Computed values

When Cd2Zn2SeTe3 in P3m1 is calculated with Stillinger-Weber (force field), the mean atomic volume is 29.5 Å³/atom.
We ran r²SCAN on AsGaInN in P3m1, no. 156 and found that its mean atomic volume is 19.0 Å³/atom.
We ran vdW-DF3-opt2 on LiS₂Y in R3̄m, no. 166 and found that its mean atomic volume is 19.9 Å³/atom.
When Be₃Hg₅S₆Se₂ in P3m1, no. 156 is calculated with HISS, the mean atomic volume is 21.8 Å³/atom.
We ran GGA-PBEsol on Mn2CoB2 in Cmmm and found that its mean atomic volume is 8.6 Å³/atom.
When AlInN₂ in Pmn2₁, no. 31 is calculated with r²SCAN, the mean atomic volume is 12.7 Å³/atom.
In the lab, GeO4Zr (I41/a) shows a volume of 10.41 Å³/atom (diffraction). When GeO₄Zr in I4₁/amd, no. 141 is calculated with r²SCAN, the mean atomic volume is 11.8 Å³/atom.
When SnSi3Ge3C in Cm is calculated with BEEF-vdW, the mean atomic volume is 20.3 Å³/atom.
When D019 GeMn₃ ((0001) plane strained biaxially by +0.8%) is calculated with GGA-PBEsol, the mean atomic volume is 11.6 Å³/atom.
We ran LDA+SOC on Mg3TaN3 in Cmcm and found that its mean atomic volume is 12.6 Å³/atom.
When CuIr₃ in R3̄m, no. 166 is calculated with r²SCAN, the mean atomic volume is 13.7 Å³/atom.
When La2InGe in Fm-3m is calculated with DFT-LDA, the mean atomic volume is 27.1 Å³/atom.
We ran r²SCAN on GeNiSi in F4̄3m, no. 216 and found that its mean atomic volume is 14.2 Å³/atom.
We ran DFT-LDA on SiTe₂ in Ibam, no. 72 ((001) plane strained biaxially by +1.5%) and found that its mean atomic volume is 31.9 Å³/atom.
We ran GGA-PBEsol on Br₂KLi₄N in R3̄m, no. 166 and found that its mean atomic volume is 17.8 Å³/atom.
We ran HSE on Cl₆Cs₂MgPb in Fm3̄m, no. 225 and found that its mean atomic volume is 31.1 Å³/atom.
When Au₃Hf₂Mg in P4/mmm, no. 123 is calculated with GGA-PBEsol, the mean atomic volume is 18.3 Å³/atom.
We ran PET-OMAD-S (machine-learned potential) on CaMgTe₂ in R3̄m, no. 166 and found that its mean atomic volume is 28.3 Å³/atom.
We ran MACE-MPA-0 (machine-learned potential) on Ba₃Se₅Si in I4/mcm, no. 140 and found that its mean atomic volume is 31.0 Å³/atom.
We ran GGA-PBEsol on CaS₂ in Immm, no. 71 and found that its mean atomic volume is 22.5 Å³/atom.
When In₃Mg₃Ni₂Ru in P6̄2m, no. 189 is calculated with GGA-PBEsol, the mean atomic volume is 16.8 Å³/atom.
When HNaPb in P2₁/m, no. 11 is calculated with HSE, the mean atomic volume is 23.0 Å³/atom.
We ran PET-MAD-S 1.6 (machine-learned potential) on BaFNaTe in P4/nmm, no. 129 and found that its mean atomic volume is 27.5 Å³/atom.
We ran HSE on LaSb₂Sc₂Y in Imma, no. 74 and found that its mean atomic volume is 27.0 Å³/atom.
When LuOPZn in R3̄m, no. 166 (-0.8% [11̄00] uniaxial strain) is calculated with MACE-MPA-0 (machine-learned potential), the mean atomic volume is 16.0 Å³/atom.
When GeIn₄O₈ in C2/m, no. 12 is calculated with r2SCAN+rVV10, the mean atomic volume is 12.9 Å³/atom.
In the lab, unstrained ZrN (Fm-3m) shows a volume of 11.99 Å³/atom (diffraction). When rock-salt ZrN in Fm-3m (+1.5% uniaxial strain along [111]) is calculated with r²SCAN, the mean atomic volume is 12.1 Å³/atom.
Experiment gives SrAgBi (P63/mmc) a volume of 29.10 Å³/atom (diffraction). When SrAgBi in I41md is calculated with r²SCAN, the mean atomic volume is 31.5 Å³/atom.
When BaO₈Sb₂Zr in P3̄m1, no. 164 is calculated with r²SCAN, the mean atomic volume is 18.0 Å³/atom.
We ran PET-OMAD-S+D3(BJ) (machine-learned potential) on ZrSSe in P21/m (-0.75% biaxial strain in the (100) plane) and found that its mean atomic volume is 21.4 Å³/atom.
We ran HISS on MgHfZn in P4/nmm and found that its mean atomic volume is 19.5 Å³/atom.
When Ga4PSb3 in P-4m2 is calculated with r2SCAN+D3(BJ)-ATM, the mean atomic volume is 26.2 Å³/atom.